Calculated properties

When the (11-20) surface of Cd4HgSe5 [R3m] (8.6 Å film) is calculated with Stillinger-Weber (force field), the E_surf is 0.73 J/m^2.

When In4TaNb3O16 [C2, #5] is calculated with PBEsol, the CBM effective mass is 2.34 m_e.

When InAlP2 [Cm, #8] is calculated with evGW0@r²SCAN, the calculated maximum gap around the Fermi energy is 2.205 eV and the calculated E_LUMO − E_HOMO is 2.205 eV. In experiments on In0.5Al0.5P (zincblende random alloy, F-43m), the smallest direct gap is 2.6 eV (film, low-temperature optical absorption).

When a (111) film of Y6Al2C (about 11 Å thick (on the ordered crystal's own axes), with In for the outermost Al) is calculated with optPBE-vdW, the vacuum work function is 3.72 eV.

When Ta3Co5 [Cmmm, #65] is calculated with PBEsol, the volume is 12.7 Å³ per atom.

When the (110) surface of Sr2Ca [I4/mmm] (5.8 Å film) is calculated with PBEsol, the vacuum work function is 2.47 eV.

When the (100) surface of NiPS [Pca21] (10.9 Å film) is calculated with PBEsol, the vacuum work function is 5.15 eV.

We ran r²SCAN+D3(BJ)-ATM on the Pt_Nb defect (12-fold site) in Nb5Se4 [I4/m, #87] (x_Pt = 20%) and found that its D(E) averaged from about 0.4 eV below to about 0.4 eV above EF is 0.521 states/eV per atom.

When rock-salt cadmium monosulfide [Fm-3m, #225] is calculated with mTASK, the median photon energy of the optical transitions is 6.140 eV.

We ran r²SCAN on the Fe_Be defect in beta-beryllium monoxide (on 1 of 16 sublattice sites) and found that its net spin magnetisation per cell is 4 Bohr magnetons, its largest atomic spin magnetic moment is 3.523 Bohr magnetons and its median photon energy of the optical transitions is 14.20 eV.

When La3Co3Bi [P63/m, #176] is calculated with PBEsol, the D(E) averaged from about 0.4 eV below to about 0.4 eV above EF is 1.253 states/eV per atom, the spin polarisation near the Fermi level is -42.53 % and the largest atomic spin magnetic moment is 0.908 Bohr magnetons.

We ran r²SCAN on CoNi3Cu3 [Imm2, #44] and found that its ΔEf is 0.07 eV atom⁻¹.

We ran WC on Cu2CdSiS4 [Pmn21] and found that its calculated maximum gap around the Fermi energy is 0.976 eV and its calculated E_LUMO − E_HOMO is 0.976 eV. In experiments on it, the band gap is 2.45 eV (orthorhombic).

We ran PBEsol on the (001) surface of V2WSi6 [C222] (19.1 Å film) and found that its vacuum work function is 4.23 eV.

We ran HSE06 on the Sn_P defect (site 2 of 2) in Ga6P5As [P31m, #157] (on 1 of 15 sublattice sites) and found that its ΔE_sub is 2.66 eV.

We ran PET-OMat-S (machine-learned potential) on the Ti_Mo defect in α-molybdenum(IV) telluride (on 1 of 8 sublattice sites) (remark: doubtful: it includes the strain energy of another functional's geometry) and found that its ΔE_sub is -0.63 eV.

We ran HSE06 on the Sn_Sb defect in La2YSb2 [P4/mbm, #127] (on 1 of 16 sublattice sites) and found that its ΔE_sub is 0.74 eV.

We ran BEEF-vdW on a neutral Mg-on-Zn antisite (next to 2 Se and 2 Te) in MgZn3Se3Te [Amm2] (32-atom cell, from the pure elements) (remark: doubtful: it includes the strain energy of another functional's geometry) and found that its energy of formation is -0.72 eV.

We ran r²SCAN+rVV10 on Au substituting for Pt in TiTaPtAl3 [Amm2] (1 in 6) and found that its D(E) averaged from about 0.4 eV below to about 0.4 eV above EF is 0.421 states/eV per atom.

We ran r²SCAN+rVV10 on the Zn_Cu defect (next to 6 Cu and 6 Ni) in CoNiCu2 [P-6m2, #187] (x_Zn = 6.25%) and found that its D(E) averaged from about 0.4 eV below to about 0.4 eV above EF is 0.692 states/eV per atom, its spin polarisation near the Fermi level is -48.41 %, its net spin magnetisation per cell is 17.42 Bohr magnetons and its largest atomic spin magnetic moment is 1.915 Bohr magnetons.

When Co substituting for Ru (8-fold site) in Y3NbRu4 [P4/mmm] (1 in 16) is calculated with r²SCAN+rVV10, the D(E) averaged from about 0.4 eV below to about 0.4 eV above EF is 0.452 states/eV per atom.

We ran r²SCAN+rVV10 on the Ti_Nb defect in NbW5Mo2 [I4/mmm, #139] (on 1 of 4 sublattice sites) and found that its D(E) averaged from about 0.4 eV below to about 0.4 eV above EF is 0.412 states/eV per atom.

We ran PBEsol on SrAuP [P-6m2, #187] and found that its volume is 22.5 Å³ per atom.

We ran r²SCAN on the (11-20) face of PdNi5 [P-6m2, #187] (6.3 Å thick film) and found that its mean nearest-neighbor separation is 2.396 Å, its film thickness t from the outermost nuclear positions is 5.635 Å and its shortest interatomic distance is 2.333 Å.

We ran PBEsol on monoclinic wolframite-type cupric tungstate [P2/c, #13] (remark: not the ground state) and found that its net magnetization is 0.17 μB/atom.

When a (110)-oriented slab of GdAl (ca. 8 Å thick, outermost aluminum exchanged for indium) is calculated with r²SCAN, the calculated band-gap energy is 0.00 eV.

We ran r²SCAN on In3Se4 [P-43m, #215] and found that its lattice parameter along the a axis is 6.028 Å.

We ran HISS on a sheet of CrPS3Te [C2/m] (1 layer) and found that its calculated band-gap energy is 2.17 eV.

When MgHg4Zn3S8 [P3m1, #156] is calculated with DD-RSH-CAM, the calculated maximum gap around the Fermi energy is 1.837 eV and the calculated E_LUMO − E_HOMO is 1.837 eV.

We ran PBEsol on the (010) face of RbKC2 [Pnma, #62] (11.4 Å thick film) and found that its EA is 0.75 eV.

We ran PBEsol on a neutral Rh-on-Al antisite in Hf3Rh2PdAl3 [P31m] (27-atom cell, from the pure elements) and found that its energy of formation is 0.51 eV.

We ran r²SCAN+rVV10 on Ta substituting for Nb (next to 6 S) in Nb2Pt3S6Se4 [P3m1] (1 in 6) (remark: doubtful) and found that its unit-cell edge length c is 28.34 Å.